First-principles data

Crystal  Space group  Theory  Density of states within about 0.2 eV of the Fermi level [states/eV per atom]  Spin polarisation near the Fermi level [%]  Largest spin moment on one atom [μB]  experimental value
tetragonal MgCeSn  I4/mmm  LDA  3.356  75.33  0.696  MgCeSn (Pnma): ordered moment = 1.45 μB (for Ce, 2 K, neutron powder diffraction)